First-principles data

HSE06 predicts that Mg₄Sb₂O₉ in P-3c1, no. 165 has a calculated smallest valence-to-conduction band separation at the same k-point of 4.84 eV and a calculated energy gap including spin-orbit interaction of 4.81 eV.

HSE06 gives HgCu₂GeTe₃S in Cm, no. 8 a calculated smallest valence-to-conduction band separation at the same k-point of 0.52 eV, a calculated energy gap including spin-orbit interaction of 0.38 eV, a density of 6.39 g/cc and an E_hull (compound itself excluded from the hull) of 32 meV/atom.

HSE06 predicts that Sr2AlSbO6 in Fm-3m has a calculated smallest valence-to-conduction band separation at the same k-point of 4.24 eV, a calculated energy gap including spin-orbit interaction of 4.24 eV, a density of 5.97 g/cc and an E_hull (compound itself excluded from the hull) of -3 meV/atom.

HSE06 predicts that HfO₂ in Pca2₁, no. 29 has a calculated smallest valence-to-conduction band separation at the same k-point of 6.33 eV. Experiment gives HfO2 (monoclinic, P21/c) a smallest direct gap of 5.61 eV (powder, 300 K, diffuse reflectance).

HSE06 predicts that In₂Te₂Se in Cc, no. 9 has a calculated smallest valence-to-conduction band separation at the same k-point of 1.69 eV and a calculated energy gap including spin-orbit interaction of 1.49 eV.

HSE06 gives HfCuCsTe₃ in Cmcm, no. 63 a calculated smallest valence-to-conduction band separation at the same k-point of 0.32 eV and a calculated energy gap including spin-orbit interaction of 0.12 eV.

HSE06 predicts that SmKGeSe₄ in P2₁, no. 4 (remark: 4f levels left out) has a calculated smallest valence-to-conduction band separation at the same k-point of 2.57 eV and a calculated energy gap including spin-orbit interaction of 2.46 eV. Experiment gives it a band gap of 2.2 eV.

HSE06 predicts that In₅P₃Te₃ in Pmm2, no. 25 has a calculated smallest valence-to-conduction band separation at the same k-point of 0.31 eV and a calculated energy gap including spin-orbit interaction of 0.29 eV.

HSEsol gives Sc2GeSe4 in Fd-3m a calculated smallest valence-to-conduction band separation at the same k-point of 1.26 eV, a density of 4.51 g/cc and an E_hull (compound itself excluded from the hull) of 91 meV/atom.

HSE06 gives HfCs₂As₂O₈ in Pnma, no. 62 a calculated smallest valence-to-conduction band separation at the same k-point of 5.33 eV.

r2SCAN predicts that Sr₂Ba₂As₂O in I4/mmm, no. 139 has a calculated smallest valence-to-conduction band separation at the same k-point of 0.94 eV.

HSE06 predicts that orthorhombic AgTaO3 in Cmcm has a calculated smallest valence-to-conduction band separation at the same k-point of 3.36 eV, a density of 9.19 g/cc and an E_hull (compound itself excluded from the hull) of 9 meV/atom. Experiment gives AgTaO3 (perovskite type) a density of 9.244 g/cm³ (X-ray cell volume).